Computed values

TaW₃Si₈ (space group No. 12), v_{Si}⁰ center (site 2 of 4), 36-atom cell, chemical potentials of the pure elements
functional: PET-MAD-S 1.6 (machine-learned potential)
formation energy: 2.1 eV

chalcopyrite AgGaS₂(110) surface, 7.9 Å slab
functional: PBE
ionisation energy: 5.9 eV

NbNO(100) surface (space group No. 109), 5.9 Å slab
functional: PBEsol
specific surface energy: 0.9 J/m^2

HfZrCN (space group No. 166), Hf_{Zr}⁰ center, 32-atom cell, chemical potentials of the pure elements
functional: AM05
remark: doubtful: it includes the strain energy of another functional's geometry
formation energy: -0.1 eV

MgAl₃ (space group No. 65), Zn_{Mg} center, 1 in every 8 substituted
functional: PBE
ΔE_sub: -0.1 eV

CoPtNi(010) surface (space group No. 44), 3.6 Å slab
functional: PBE
remark: doubtful
density of states N(E) averaged over approximately E_F ± 0.2 eV: 1.520 states/eV per atom

PbBr₂ (space group No. 64), freestanding sheet, 4-layer slab
functional: r2SCAN
calculated smallest valence-to-conduction band gap at the same k-point: 3.064 eV
experiment: bulk PbBr2 (Pnma): optical gap = 3.97 eV (8 K, polarized reflectance)

loellingite FeAs₂(100) surface, 13.1 Å slab
functional: r2SCAN
mean nearest-neighbour distance: 2.317 Å
distance between the top and bottom atomic planes of the slab: 12.43 Å
shortest interatomic distance d_min: 2.254 Å